Crystal & Symmetry & Case & experiment & Functional & Result \\
\hline
hR3-CaSi2 & - & - & CaSi2 (P-3m1): volume = 22.25 Å³/atom (diffraction) & GGA-PBEsol & volume 21.9 Å³ per atom \\
TiMo2Si6(001) surface & C222 & film thickness 6.5 Å & - & GGA-PBEsol & density of states within about 0.2 eV of the Fermi level 0.564 states/eV per atom \\